Computed values

formula; space group; system; functional; remark; result; observed
BaCaBiBr; R-3m; -; GGA-PBEsol; -; bulk modulus K 29 GPa; -
rhombohedral CoPd₂PtTe₆; R3̄; -; MACE-MPA-0 (machine-learned potential); -; bulk modulus K 67 GPa; -
monoclinic UCu₂P₂O₁₀; C2/m; -; SevenNet-0 (machine-learned potential); -; volume 13.6 Å^3/atom; -
tetragonal Pb₄HgS₅; I4; -; WC; doubtful: it includes the strain energy of another functional's geometry; formation energy -0.44 eV/atom; -
monoclinic C₅H₁₁NO₅; Cc; P = 2 GPa; r2SCAN+D3(BJ); -; volume 7.4 Å^3/atom; C5H11NO5 (Cc) at ambient pressure: volume 8.36 Å³/atom (122 K, diffraction)
monoclinic Sn₃HfSSe₇; Cm; +0.5% uniaxial strain parallel to [010]; r2SCAN+rVV10; -; volume 25.9 Å^3/atom; -
trigonal CaPb₂Te₃; P3̄m1; -; GGA-PBEsol; -; Debye temperature from elastic constants 193.3 K; -
rhombohedral SrTiF₆ (strontium hexafluorotitanate); R3̄m; -; vdW-DF2; -; me* 5.55 m₀; -
hexagonal Ti₂PtCuAl₂; P6̄m2; -2.4% uniaxial strain parallel to [11̄00]; GGA-PBEsol; -; "DOS near EF (about ±0.2 eV) 0.862 states/eV per atom; strain energy 5.932 meV per atom; longitudinal stress in uniaxial tension (+) or compression (−) -5.343 GPa"; -
V3MnGa2C2; P3m1; -; optB88-vdW; -; total magnetic moment per atom 0.32 μ_B/atom; -
tetragonal Pd₄Ir₄Si₃Ge; I4mm; -; HISS; -; calculated energy gap 0.00 eV; -
CoNi3Mn2; P3m1; -; RPA@PBEsol; doubtful: it includes the strain energy of another functional's geometry; formation energy 0.03 eV/atom; -
rhombohedral TiSe₂ (titanium diselenide); R3̄m; -; r2SCAN+D3(BJ); -; "c13 11.09 GPa; c33 43.59 GPa; c44 5.16 GPa; Poisson's ratio from the Hill-averaged bulk and shear moduli 0.287"; -
tetragonal Mn₅B₃; I4/mcm; -; MACE-MPA-0 (machine-learned potential); -; "c44 188.8 GPa; Poisson's ratio from the Hill-averaged bulk and shear moduli 0.216; polycrystalline longitudinal elastic wave velocity vl 8.047 km s⁻¹; speed of sound (shear waves, polycrystal) 4.841 km s⁻¹; Debye temperature from elastic constants 775.2 K"; -
tetragonal HfRhIn₅; P4/mmm; P = 0.5 GPa; r²SCAN; -; "reflectivity at 589 nm 53.70 %; index of refraction at 589 nm 3.312; k (589 nm) 3.166; index of refraction at 193 nm 0.993; k (193 nm) 2.452"; -
In2F3; C2/m; -; WC; doubtful: it includes the strain energy of another functional's geometry; formation energy -1.97 eV/atom; -
IrCo2PdSi4; Pmmm; -; GGA-PBEsol; -; DOS near EF (about ±0.2 eV) 0.529 states/eV per atom; -
CaF2-type nickel disilicide; -; under biaxial strain of +1.5% in the (001) plane; WC; -; volume 13.3 Å^3/atom; unstrained NiSi2 (Fm-3m): volume 13.17 Å³/atom (diffraction)
CuW8; I4/mmm; -; EAM (force field); without LO-TO splitting; highest-frequency Γ mode without LO–TO splitting 213 1/cm; -
LuNi7O12; Im-3; -; N12; doubtful; formation energy -1.03 eV/atom; -
Ta2WVTe8; P3m1; +0.8% biaxial strain in the (0001) plane; r2SCAN+rVV10; doubtful: the cells may be in different spin or electronic states, so their differences needn't come from the stated change; "DOS near EF (about ±0.4 eV) 0.367 states/eV per atom; spin polarization P close to the Fermi level 10.50 %; strain energy -3.931 meV per atom"; -
trigonal Ta₃TiW₂C₃; P3m1; -; WC; doubtful: it includes the strain energy of another functional's geometry; formation energy -0.52 eV/atom; -
cubic NbIr₄Al; F4̄3m; -; HSE; -; DOS near EF (about ±0.2 eV) 0.638 states/eV per atom; -
orthorhombic Ca₂FeO₃; Immm; -; GGA-PBEsol; -; volume 12.1 Å^3/atom; -
monoclinic MnNiSeS₃; Cm; -; rev-vdW-DF2; -; volume 16.9 Å^3/atom; -
rhombohedral Cr₃NiSi₄; R3; -; GGA-PBEsol; -; "ρ 5.863 g/cc; average nearest-neighbor distance 2.298 Å; unit cell dimension a 6.438 Å; lattice parameter c 7.740 Å; average of the 13 shortest interatomic distances from the Cr site 2.590 Å"; -
tetragonal Cd₂SeTe; P4̄m2; +1% uniaxial strain parallel to [100]; r²SCAN; -; "hole conductivity effective mass (directional harmonic mean) 0.218 m₀; strain energy 0.343 meV per atom; longitudinal stress in uniaxial tension (+) or compression (−) 0.411 GPa"; -
triclinic C₁₂H₁₀Cl₂HgN₂O₄; P1̄; -; HSE06+D3; -; calculated minimum vertical band gap 3.712 eV; -
Ru13Sn3; Pm-3m; -; LDA; -; "DOS near EF (about ±0.4 eV) 1.688 states/eV per atom; spin polarization P close to the Fermi level -2.49 %; largest on-site spin moment 1.094 μB"; -
rhombohedral Hf₂ZrSe₆; R3̄; -; rMS-RPBEl; -; calculated minimum vertical band gap 1.298 eV; -
trigonal SrMnF₆; P312; -; GGA-PBEsol; -; volume 15.2 Å^3/atom; -
trigonal CdMg₇S₆Se₂; P3m1; under biaxial strain of +3% in the (0001) plane; HSE; -; me* 0.27 m₀; -